## Li7Ag2 (P-31m)
r2SCAN results
density: 2.765 g/cm³
mean distance to the nearest neighbour: 2.793 Å
lattice constant a: 5.118 Å
lattice constant c: 6.998 Å
mean distance from the Ag site to its 12 nearest neighbours: 2.871 Å

## HgMoF6 (R-3)
HSE06 results
calculated smallest direct gap: 0.991 eV

## PbPtO4 (P2/m)
SevenNet-l3i5 (machine-learned potential) results
formation energy: -0.62 eV per atom

## C6N12O16 (P21/c), at 1 GPa
PET-OMAD-S+D3(BJ) (machine-learned potential) results
volume: 11.2 Å³ per atom
observed: C6N12O16 (P21/c) at ambient pressure: volume = 12.14 Å³/atom (298 K, diffraction)

## LuIrAl (P-62m)
r²SCAN+SOC results
density of states within about 0.2 eV of the Fermi level: 0.583 states/eV per atom

## Ca2PdAu3In2 (P3m1), at 1 GPa
r2SCAN results
lattice constant a: 4.677 Å
lattice constant c: 9.091 Å
density: 9.712 g/cm³
mean distance to the nearest neighbour: 2.861 Å
shortest distance from Ca to its first shell of neighbours: 2.986 Å
longest distance from Ca to its first shell of neighbours: 3.520 Å

## Mg5FeS6 (C2/m)
r2SCAN results
magnetic moment: 0.33 μB per atom

## NaInCr2O8 (C2/m)
SevenNet-l3i5 (machine-learned potential) results
remark: without LO-TO splitting
highest zone-center phonon: 1029 cm⁻¹

## Bi2LaAlO6 (R3)
MACE-MPA-0+D3(BJ) (machine-learned potential) results
formation energy: -2.35 eV per atom

## In4AlP2Sb3 (Imm2)
HSE06 results
calculated smallest direct gap: 0.636 eV

## FePd3Ni4 (Immm)
EAM (force field) results
lowest optical phonon at the zone centre (negative if imaginary): 106.2 cm⁻¹

## EuCuSF (P4/nmm)
r2SCAN results
calculated band gap: 0.24 eV

## SrPtMnGe2 (I-4m2)
MACE-MPA-0 (machine-learned potential) results
lowest optical phonon at the zone centre (negative if imaginary): 65.68 cm⁻¹

## TaSiGe (P3_112), -1.6% uniaxial strain along [0001]
HSE06 results
density of states within about 0.2 eV of the Fermi level: 0.276 states/eV per atom
energy relative to the unstrained cell: 5.725 meV/atom
uniaxial stress, positive in tension: -7.747 GPa

## InGa3P2Sb2 (I-4m2)
TM results
remark: doubtful: it includes the strain energy of another functional's geometry
formation energy: -0.10 eV per atom

## TiPtAl (P6_3/mmc)
r2SCAN results
formation energy: -0.99 eV per atom

## Cd5MnPt6 (Immm)
HSE12 results
density of states within about 0.4 eV of the Fermi level: 0.187 states/eV per atom
spin polarisation near the Fermi level: -4.07 %
largest spin moment on one atom: 4.542 μB

## MgMnTeO6 (P312), at 6 GPa
HSE06 results
remark: not the ground state
calculated band gap: 3.75 eV

## C12H8AuN5O3 (C2), +1.5% biaxial strain in the (001) plane, other dimensions held
HSE06+D3(BJ) results
calculated band gap: 2.42 eV

## NaBaCdSb (F-43m)
HSE06 results
Poisson's ratio (Hill average): 0.321
longitudinal speed of sound in a polycrystal: 2.792 km/s
transverse speed of sound in a polycrystal: 1.433 km/s
elastic Debye temperature: 148.8 K

## BaAu2 (P6/mmm)
LAK results
formation energy: -0.93 eV per atom

## Fe2Mn3Pt2Ni (Pmm2), +1.5% biaxial strain in the (001) plane
PBEsol results
longest distance from Pt to its first shell of neighbours: 2.969 Å
strain normal to the (001) plane: -2.296 %

## K3MoS4 (I-43m)
r2SCAN results
density of states within about 0.2 eV of the Fermi level: 0.463 states/eV per atom
spin polarisation near the Fermi level: 99.90 %
largest spin moment on one atom: 0.782 μB

## Hf6CuAuAl4 (I4/mmm)
PBEsol results
density of states within about 0.4 eV of the Fermi level: 0.697 states/eV per atom